Simulation summary

[PBEsol] SrCaOsH6 (space group F-43m), substitutional ruthenium on the osmium site (Ru(Os)), 1 out of 4: calculated maximum bandgap in the neighbourhood of the Fermi energy = 2.351 eV, calculated energy gap between occupied and unoccupied states = 2.351 eV
[PBE+D3(BJ)] ordered InP0.5As0.5 (space group R3m) (remark: doubtful: it includes the strain energy of another functional's geometry): formation enthalpy = -0.19 eV atom⁻¹
[r2SCAN] (10-10)-oriented ScAgGe surface (space group P-62m), 3.9 Å thick film: average distance from each atom to its closest neighbor = 2.664 angstrom, extent of the slab's atomic coordinates along the surface normal = 3.136 angstrom, min. internuclear distance = 2.588 angstrom
[PBE] AlFeCoNi (space group I4/mmm) (remark: doubtful: it includes the strain energy of another functional's geometry): formation energy referenced to the P4/mmm phases of Fe2CoNi and Al2CoNi = -26.89 meV/atom
[PET-OMat-S+D3(BJ) (machine-learned potential)] HfZrS3Se (space group P3m1), substitutional bromine on the sulfur site (Br(S)) (site 1 of 3), 1 out of 12: energy of substitution = 0.16 eV
[HSE03] (010)-oriented ordered Sc0.8Al0.2N surface (space group Immm), 6.7 Å thick film: calculated Eg^dir = 1.337 eV
[PBE] Cd8S4Te3Se (space group P3m1): theoretical density = 5.123 g/cm³, average distance from each atom to its closest neighbor = 2.632 angstrom, lattice parameter a = 8.796 angstrom, lattice parameter c = 7.204 angstrom, average nearest-neighbor distance around Se (CN = 4) = 2.677 angstrom, average nearest-neighbor distance around Te (CN = 4) = 2.814 angstrom
[PET-OMAD-S (machine-learned potential)] TaNbN2 (space group P-6m2), (11-20) surface, 6.0 Å film: surface formation energy = 2.53 J m-2
[PBE] NaLiGaH2 (space group I4mm) (remark: doubtful): electronic density of states near the Fermi level (within about 0.2 eV) = 0.096 states/eV per atom
[optB88-vdW] LiCu3In2 (space group P-3m1), Ag substituting for Cu (site 1 of 4), 5.56% Ag: electronic density of states near the Fermi level (within about 0.4 eV) = 0.384 states/eV per atom
[PBEsol] (010)-oriented SrPb surface (space group Cmcm), 6.1 Å thick film: electronic density of states near the Fermi level (within about 0.2 eV) = 0.430 states/eV per atom
[PET-OMAD-S (machine-learned potential)] ScVSi2 (space group Pmn2_1) (remark: without LO-TO splitting): highest Γ-point phonon frequency = 437 1/cm
[PBE+D3(BJ)] (110)-oriented ordered Mg0.5Cd0.5Te surface (space group I-42d), 9.1 Å thick film: calculated Eg^dir = 2.034 eV
[MACE-MPA-0 (machine-learned potential)] Sn3Ge3P5N3 (space group P-6) (remark: doubtful: it relaxed to a cell whose proportions differ from the given one's by over 8%): c44 = 13.98 GPa, max. Γ phonon freq. (computed cell) = 510.0 1/cm, formation energy referenced to the P-6 phases of Sn3Ge3N8 and Sn3Ge3P8 = 211.5 meV/atom
[PBE] (11-20)-oriented CaCu2ZrSn2 surface (space group R3m), 9.0 Å thick film: electronic density of states near the Fermi level (within about 0.2 eV) = 0.558 states/eV per atom
[rev-vdW-DF2] (11-20)-oriented AlBNP surface (space group P3m1), 4.8 Å thick film: calculated energy gap = 1.49 eV
[HSE03] willemite-II Si3N4, substitutional aluminum on the silicon site (Al(Si)), 1 out of 12: calculated maximum bandgap in the neighbourhood of the Fermi energy = 4.893 eV, calculated energy gap between occupied and unoccupied states = 0.000 eV, total magnetization of the cell = 1 μB, maximum spin magnetic moment on a single atom = 0.076 μB; vs experimental value: undoped Si3N4 (amorphous): band gap = 5.0 eV (approximate value)
[HSE06@PBE] In2AlGa3Se4S2, sheet (remark: doubtful): electron affinity χ = 3.62 eV
[PBEsol] LaMnSi (space group P4/nmm), neutral silicon vacancy (V(Si)), 24-atom supercell: mean outward relaxation of the nearest neighbours around the defect = -0.116 angstrom, maximum host-atom displacement = 0.116 angstrom
[PBE] AuBe5-type ZrNi5, substitutional titanium on the zirconium site (Ti(Zr)), 1 out of 4: lattice parameter a = 6.671 angstrom, mean dopant–neighbour distance over the 16 closest atoms = 2.762 angstrom, atomic volume change ΔΩ/Ω0 = -1.472 %
[LDA] (11-20)-oriented In3P2Sb surface (space group P3m1), 4.3 Å thick film: E_vac − E_VBM = 5.26 eV
[PBEsol] NaCl-type RbH, neutral hydrogen vacancy (V(H)), 32-atom supercell: mean outward relaxation of the nearest neighbours around the defect = 0.104 angstrom, maximum host-atom displacement = 0.104 angstrom
[r2SCAN] Zr4C3N (space group R-3m), substitutional phosphorus on the carbon site (P(C)) (site 2 of 2), 1 out of 12: electronic density of states near the Fermi level (within about 0.4 eV) = 0.199 states/eV per atom
[r2SCAN] Cs2PtC2 (space group P-3m1): average volume per atom = 29.4 A^3/atom; vs experimental value: volume = 28.71 Å³/atom (diffraction)
[PBEsol] Au2InSn (space group Pmn21), (100) surface, 6.1 Å film: vacuum work function = 4.35 eV
[r2SCAN+D3(BJ)] ScTaS6 (space group Pm): mean interlayer distance = 8.906 angstrom
[PBEsol] Cu3NF3 (space group Pm-3m), substitutional oxygen on the nitrogen site (O(N)), 1 out of 4 (remark: doubtful: the average over energy may be far from the value at the Fermi level itself, and can even change the other way): electronic density of states near the Fermi level (within about 0.4 eV) = 0.588 states/eV per atom
[PBE] ZnSiN2 (space group P3m1), (11-20) surface, 7.7 Å film: surface formation energy = 0.97 J m-2
[PBEsol] antifluorite Li2O: calculated Eg^dir = 5.447 eV
[PBE] ZrSiC2 (space group P6_3mc), substitutional scandium on the zirconium site (Sc(Zr)), 25% Sc-doped, at a (0001) biaxial strain of +1% (ordered structure's axes): total magnetization of the cell = 0.960 μB, maximum spin magnetic moment on a single atom = 0.352 μB
[PBEsol] CuIn2 (space group C2/m): lattice parameter a = 5.744 angstrom, unit-cell parameter b = 3.256 angstrom, lattice parameter c = 6.362 angstrom, theoretical density = 8.184 g/cm³, average distance from each atom to its closest neighbor = 2.687 angstrom, conventional unit-cell parameter β = 90.08 °
[PBE] Fe (space group I4/mmm): lattice parameter a = 2.416 angstrom, lattice parameter c = 3.683 angstrom